First-principles data

With r²SCAN, we obtain for monoclinic ScBi3Ru2O9 (C2/m) (at 5 gigapascals) a volume of 12.7 Å³/atom.

Calculations on cubic Sr2Au6Sn (Fm-3m) with PET-MAD-S 1.6 (machine-learned potential) yield a volume of 23.9 Å³/atom.

With r²SCAN, we obtain for tetragonal Ir2Al3 (I4/mmm) a volume of 13.9 Å³/atom.

When unstrained TaSe2 (P63/mmc) is measured, the volume is 21.67 Å³/atom (diffraction). Calculations on 4Hb-TaSe2 (P63/mmc) (-1.2% equibiaxial strain in (10-10)) with r2SCAN+D3(BJ) yield a volume of 21.5 Å³/atom.

Calculations on monoclinic Pb3CdSeTe3 (Cm) (at 2 gigapascals) with PET-OMat-S (machine-learned potential) yield a volume of 31.0 Å³/atom.

Calculations on orthorhombic Mn2Li3Au3 (Pmmm) with SOGGA11 (remark: not the ground state; doubtful: it relaxed to a cell whose proportions differ from the given one's by over 8%) yield a volume of 15.1 Å³/atom.

With HSE, we obtain for orthorhombic BaCaPb4 (Pnma) (+1.5% equibiaxial strain in (010)) a volume of 34.6 Å³/atom.

With LDA, we obtain for trigonal InGeS3 (P-31m) a volume of 21.3 Å³/atom.

In experiments on unstrained PbZrO3 (Pbam), the volume is 14.27 Å³/atom (100 K, diffraction). Calculations on rhombohedral PbZrO3 (R-3) (under uniaxial strain of +1.5% in the [0001] direction) with r²SCAN yield a volume of 17.5 Å³/atom.

Calculations on monoclinic TiZrO4 (C2/m) (under uniaxial strain of -1.5% in the [001] direction) with r²SCAN yield a volume of 13.3 Å³/atom.

Calculations on tetragonal NbW2Al (I4/mmm) with r²SCAN yield a volume of 16.0 Å³/atom.

With PET-MAD-S 1.6 (machine-learned potential), we obtain for Mg2Y3 (P4/mmm) a volume of 29.0 Å³/atom.

With r²SCAN, we obtain for hexagonal InGaS3 (P61) (under uniaxial strain of -4.5% in the [0001] direction) a volume of 23.4 Å³/atom.

In experiments on unstrained WV2O6 (P42/mnm), the volume is 10.54 Å³/atom (diffraction). With r²SCAN, we obtain for WV2O6 (P42/mnm) (+1.5% uniaxial strain along [100]) a volume of 10.5 Å³/atom.

Calculations on monoclinic IrAuS4 (P2/m) (+2.25% equibiaxial strain in (001)) with HSE yield a volume of 19.6 Å³/atom.

With SevenNet-0 (machine-learned potential), we obtain for CaPdGa2Ge (I4mm) a volume of 19.8 Å³/atom.